Calculated properties

- ScGe2SbTe5 [P3m1, #156], +0.75% biaxial strain in the (0001) plane: HSE03 calculated band gap 0.6 eV
- Cd3HgTe4 [Cm, #8], -0.5% biaxial strain in the (010) plane: PBEsol calculated band gap 0.2 eV; vs measured: Cd0.75Hg0.25Te (alloy, F-43m): optical gap 1.15 eV (film, electrodeposited as x = 0.72, annealed at 300 C with Hg loss, optical absorption)
- YAlO3 [Imma, #74]: PBE0@PBE calculated band gap 7.0 eV
- Be3ZnO4 [Amm2, #38], +0.75% uniaxial strain along [010]: GW (G0W0@PBE) calculated band gap 5.9 eV
- YLuAl2O6 [P-3m1, #164], at 20 GPa: PBE0 calculated band gap 6.8 eV
- PbGeC2 [P-4m2, #115]: GW (G0W0@PBE) calculated band gap 0.9 eV
- Ba2TiTaO6 [P4/mmm, #123], +3.38% shear strain between [100] and [001]: r2SCAN calculated band gap 0.0 eV
- HfZr3O8 [Pmm2, #25], -3% biaxial strain in the (001) plane: HSE06@PBE calculated band gap 6.3 eV
- Sn2Si3Ge5 [I-4m2, #119], +2.4% biaxial strain in the (001) plane: rSCAN calculated band gap 0.2 eV
- TaNb2C3 [P-6m2, #187]: LDA calculated band gap 0.0 eV
- KSrLaTeO6 [F-43m]: HSE06@PBE calculated band gap 5.1 eV
- orthorhombic LiInSe2, -3% biaxial strain in the (010) plane, other dimensions held: HSE06@PBE calculated band gap 2.7 eV; vs measured: unstrained LiInSe2 (Pna21): band gap 2.83 eV (300 K, UV-vis-NIR transmission)
- HfZr3Se8 [P-43m, #215]: HSE06@PBE calculated band gap 1.5 eV
- phenacite-type Ge3N4, +1.5% uniaxial strain along [1-100]: HSE06@PBE calculated band gap 3.5 eV
- alpha-SnS [Pnma], -1.2% biaxial strain in the (100) plane: LDA calculated band gap 0.3 eV; vs measured: unstrained SnS (Pnma): band gap 1.08 eV (300 K, optical absorption)
- RePtS2Te2 [Imm2, #44], +2% biaxial strain in the (100) plane: PBEsol calculated band gap 0.0 eV